Q: What does HSE06 give for Ga2Ge2O7 [No. 15]?
A: The volume per atom is 12.2 Å^3/atom.

Q: What does optB86b-vdW give for ZrBi2H [R3m]?
A: The volume per atom is 22.3 Å^3/atom.

Task: estimate the r2SCAN result for Hf3FeCo8 [R3m].
Answer: volume per atom 13.1 Å^3/atom

Q: What does r2SCAN give for TaCoGe [No. 62]?
A: The volume per atom is 13.8 Å^3/atom.

Task: estimate the r2SCAN+rVV10 result for Sc2TaCo3 [No. 65].
Answer: volume per atom 15.0 Å^3/atom

Q: What does optB86b-vdW give for LaIr3 [No. 166]?
A: The volume per atom is 18.5 Å^3/atom.

Q: What does r2SCAN give for Ca2BiF [No. 14]?
A: The volume per atom is 26.3 Å^3/atom.

Task: estimate the r2SCAN result for Pt3Te2 [No. 155].
Answer: volume per atom 21.3 Å^3/atom

Task: estimate the r2SCAN result for WSi [No. 63].
Answer: volume per atom 14.1 Å^3/atom

Task: estimate the r2SCAN result for Na2UTeO7 [No. 40].
Answer: volume per atom 13.4 Å^3/atom

Task: estimate the HSE06+D3 result for Te4O9 [R-3].
Answer: volume per atom 13.8 Å^3/atom
In experiments on it, the volume is 13.97 Å³/atom (diffraction).

Q: What does r2SCAN give for Ag2ZnSiSe4 [No. 82]?
A: The volume per atom is 24.1 Å^3/atom.

Q: What does r2SCAN give for Lu4SiSe3 [I4/mmm]?
A: The volume per atom is 22.6 Å^3/atom.

Task: estimate the r2SCAN+rVV10 result for moganite (silica).
Answer: volume per atom 12.1 Å^3/atom
Measurements on SiO2 (C2/c) find a volume of 12.67 Å³/atom (298 K, diffraction).

Q: What does r2SCAN give for Sc(TeO3)F [No. 52]?
A: The volume per atom is 14.8 Å^3/atom.
Measurements on it find a volume of 14.60 Å³/atom (293 K, diffraction).

Task: estimate the r2SCAN+U result for orthorhombic holmium orthoferrite.
Answer: volume per atom 11.2 Å^3/atom
When it is measured, the volume is 11.22 Å³/atom (diffraction).